Calculated properties

- tetragonal ThNiP [#109]: BEEF-vdW volume 18.6 Å³/atom
- tetragonal K₂TiAt₆ [#128]: r²SCAN+rVV10 volume 41.5 Å³/atom
- hexagonal SrNb₂O₆ [#193]: r2SCAN volume 14.5 Å³/atom [experimental value: SrNb2O6 (P21/c): volume 13.18 Å³/atom (diffraction)]
- NiTa2Se4 [P-3m1]: r²SCAN+rVV10 volume 18.9 Å³/atom
- rhombohedral KNi₂AlO₆ [#148]: r²SCAN+rVV10 volume 12.8 Å³/atom
- GdOs4GeSi [Cmmm]: r2SCAN volume 16.0 Å³/atom
- orthorhombic RbSrPt₄ [#65]: LDA volume 21.6 Å³/atom
- tetragonal KBaAl₄Si₄ [#123]: r2SCAN volume 23.5 Å³/atom
- orthorhombic CrThO₃ [#62]: r²SCAN+U volume 13.1 Å³/atom
- orthorhombic BaHgTe₂ [#26]: r²SCAN+rVV10 volume 37.4 Å³/atom
- orthorhombic NaTa₂S₄ [#25]: r2SCAN volume 20.4 Å³/atom
- hexagonal LiBaBi [#194]: r2SCAN volume 33.6 Å³/atom
- monoclinic CeRu₅Al₄ [#12], without spin polarization: r2SCAN volume 14.5 Å³/atom
- CuCo(SeO3)2 [P21/c]: r²SCAN+U volume 11.5 Å³/atom
- tetragonal TiCrH₄ [#141]: r2SCAN volume 6.9 Å³/atom
- triclinic NaAg₂F₆ [#1]: HSE06 volume 16.3 Å³/atom